DFT results

crystal & space group & case & functional & remark & result & lab value \\
\hline
PdNi$_3$Ge$_4$ & P2$_1$/m, no. 11 & - & MACE-MPA-0 (machine-learned potential) & - & lowest q = 0 optical phonon frequency ν$_{opt}$ (minus sign if imaginary) 80.29 1/cm & - \\
marcasite FeS2 & Pnnm & +1.6% uniaxial strain along [001] & DFT-PBE & - & longest S–neighbour distance in the first coordination sphere 2.262 Å; average lateral strain -0.335 % & - \\
ordered Ge$_{0.75}$Si$_{0.25}$O$_2$ & C2/m, no. 12 & +2% uniaxial strain along [001], other dimensions held & rigid-ion Morse (force field) & - & E$_{strained}$ − E$_{unstrained}$ 4.827 meV per atom; stress along the uniaxial loading direction (positive for tension) 8.256 GPa & - \\
Mn$_2$Ge$_2$Se$_2$TeS & Pm, no. 6 & - & rVV10 & not the ground state & formation energy per atom -0.2 eV/atom & - \\
LaYCu$_2$Sb$_4$ & P4mm, no. 99 & +2.4% biaxial strain in the (110) plane & DFT-PBEsol & doubtful & E$_{strained}$ − E$_{unstrained}$ 12.27 meV per atom & - \\
zinc blende InP & - & -0.5% uniaxial strain along [110] & GFN1-xTB (tight binding) & - & average volume per atom 27 A^3/atom & unstrained InP (F-43m): volume = 25.41 Å³/atom (diffraction) \\
AlRhCo2 & R-3m & on the lattice of IrRhCo2 & DFT-PBEsol & doubtful & magnetic moment per atom 0.7 μB/atom & - \\
GeSi$_5$ & Pmma, no. 51 & at 4.5 GPa & DFT-r2SCAN & - & lowest q = 0 optical phonon frequency ν$_{opt}$ (minus sign if imaginary) 86.25 1/cm & - \\
Li$_2$NiAs$_2$O$_7$ & Imma, no. 74 & - & DFT-r2SCAN & - & magnetic moment per atom 0.0 μB/atom & - \\
Ti3Hg & Pm-3m & - & DFT-PBE & - & C44 60.41 GPa; VRH Poisson's ratio 0.316; polycrystalline longitudinal sound velocity 4.736 km s⁻¹; aggregate shear-wave velocity V$_S$ 2.459 km s⁻¹; θ$_D$ from the mean sound velocity 314.0 K & - \\
TaNbO$_5$ & Pmc2$_1$, no. 26 & - & DFT-PBEsol & - & calculated E$_g$ 2.7 eV & - \\
Cu3Au-type Pt$_3$In & - & -1.6% biaxial strain in the (111) plane & DFT (LDA) & - & average volume per atom 15 A^3/atom & unstrained Pt3In (Pm-3m): volume = 15.86 Å³/atom (diffraction) \\
ZnSiN$_2$ & P3m1, no. 156 & at 4.5 GPa & GW (G0W0 from PBE) & - & calculated direct gap E$_g$,dir 1.917 eV & - \\
TaRuNiAl & P4mm, no. 99 & - & DFT-PBEsol & - & average volume per atom 14 A^3/atom & - \\
MoWP2I2 & P-6m2 & 2 GPa & PBE+D3(BJ) & - & density of electronic states g(E) within roughly 0.2 eV on either side of the Fermi level 0.623 states/eV per atom & - \\
Li$_6$Hf$_2$O$_7$ & C2/c, no. 15 & -1.5% biaxial strain in the (001) plane & DFT-PBE & - & average electron effective mass 0.82 m₀ & - \\
HfRh3 & Pm-3m & at 15 GPa & PET-OMat-S (machine-learned potential) & - & average volume per atom 14 A^3/atom & HfRh3 (Pm-3m) at ambient pressure: volume = 14.96 Å³/atom (diffraction) \\
Hg$_4$Zn$_2$Se$_3$Te$_3$ & Pm, no. 6 & - & Stillinger-Weber (force field) & without LO-TO splitting & ω$_{max}$(Γ) 295 1/cm & - \\
TiMoNi$_2$Si$_2$ & Pmc2$_1$, no. 26 & - & DFT-r2SCAN & - & density of electronic states g(E) within roughly 0.4 eV on either side of the Fermi level 0.582 states/eV per atom & - \\
LiAgPbN$_2$ & P$\bar{4}$m2, no. 115 & - & DFT-PBEsol & - & cell length a 3.836 Å; c lattice constant 5.021 Å; volumetric mass density 7.865 g/cm³; average nearest-neighbor distance ⟨d$_{NN}$⟩ 2.253 Å & - \\
ZnIn & C2/m, no. 12 & - & DFT-PBEsol & - & average nearest-neighbor distance at the 12-coordinate Zn site 3.085 Å & - \\
ZrTiO4 & I-4m2 & -0.5% uniaxial strain along [110] & rigid-ion Morse (force field) & without LO-TO splitting & ω$_{max}$(Γ) 945 1/cm & unstrained ZrTiO4 (zirconium titanate, Zr/Ti disordered, Pbcn): highest zone-centre phonon = 790 cm⁻¹ (powder, Raman spectroscopy) \\
BAl$_2$AsSb$_2$ & P3m1, no. 156 & - & GW (G0W0 from PBE) & - & calculated direct gap E$_g$,dir 0.571 eV & - \\
AgAsF$_4$ & Cmmm, no. 65 & at 8 GPa & BLYP & - & average volume per atom 15 A^3/atom & - \\
CaCdZnS$_3$ & P3m1, no. 156 & - & DFT-PBE & - & average volume per atom 26 A^3/atom & - \\
SnZnO$_2$ & P4mm, no. 99 & at 1.5 GPa & optB88-vdW+U & - & average electron effective mass 0.47 m₀ & - \\
MoWO5 & I4mm & - & PET-OMat-S (machine-learned potential) & without LO-TO splitting & ω$_{max}$(Γ) 936 1/cm & - \\
LiInTe$_2$ & P3m1, no. 156 & +1.5% biaxial strain in the (0001) plane & PW91 & - & lowest q = 0 optical phonon frequency ν$_{opt}$ (minus sign if imaginary) 29.95 1/cm & - \\
ordered Hf$_{0.75}$Zr$_{0.25}$O$_2$ & Amm2, no. 38 & +1.6% biaxial strain in the (001) plane & MACE-MPA-0+D3(BJ) (machine-learned potential) & - & average volume per atom 11 A^3/atom & - \\
ordered Ge$_{0.8}$Si$_{0.2}$ & Imma, no. 74 & -3% biaxial strain in the (001) plane & DFT-PBE & doubtful: the gap is so narrow that the bands may be crossed or inverted & calculated E$_g$ 0.1 eV & unstrained Ge0.8Si0.2 (alloy, Fd-3m): band gap = 0.86 eV (single crystal) \\
Pt$_7$NiGe$_3$Si$_5$ & Pm, no. 6 & +2.4% biaxial strain in the (001) plane, other dimensions held & DFT-PBE & - & density of electronic states g(E) within roughly 0.4 eV on either side of the Fermi level 0.290 states/eV per atom & - \\
Sr$_4$Fe$_6$TeO$_{16}$ & Fmm2, no. 42 & - & DFT-r2SCAN & - & maximum local spin moment 3.950 μ_B & - \\